Computed values

[PET-OMAD-S+D3(BJ) (machine-learned potential)] ordered GaSe0.75S0.25 (space group Cm): volume = 22.2 Å³/atom
[CHGNet 0.3.0 (machine-learned potential)] C54 titanium disilicide: volume = 14.2 Å³/atom; vs experiment: volume 14.14 Å³/atom (diffraction)
[PBE+D3(BJ)] IrBr3 (space group C2/m): volume = 26.3 Å³/atom; vs experiment: volume 25.96 Å³/atom (diffraction)
[GGA-PBEsol] titanium(III) nitride: volume = 9.3 Å³/atom; vs experiment: volume 9.49 Å³/atom (diffraction)
[Stillinger-Weber (force field)] CdHgZnS3 (space group P3m1): volume = 23.1 Å³/atom
[rigid-ion Morse (force field)] Mg2ZnO3 (space group C2/m): volume = 9.4 Å³/atom
[PET-OMat-S (machine-learned potential)] ZrTi2V2N5 (space group Immm): volume = 9.9 Å³/atom
[r²SCAN] lithium hydride (space group Fm-3m): volume = 8.0 Å³/atom; vs experiment: volume 8.45 Å³/atom (diffraction)
[PET-OMAD-S (machine-learned potential)] ordered CdSe0.5Te0.5 (space group R3m): volume = 31.1 Å³/atom
[PET-MAD-S 1.6 (machine-learned potential)] TlVO3 (space group Pbcm): volume = 16.7 Å³/atom
[r²SCAN] In2Ga3P2Sb3 (space group Imm2): volume = 27.3 Å³/atom
[MACE-MPA-0+D3(BJ) (machine-learned potential)] ZrSnO4 (space group I41/a): volume = 11.7 Å³/atom
[GGA-PBE] ZrTiSi4 (space group F222): volume = 15.5 Å³/atom
[GGA-PBE] Ba2ZrSnO6 (space group P4/mmm): volume = 14.9 Å³/atom
[MACE-MPA-0 (machine-learned potential)] TiGeO4 (space group Pmn21): volume = 10.2 Å³/atom
[r²SCAN] SnGe2SiO8 (space group Pm): volume = 9.6 Å³/atom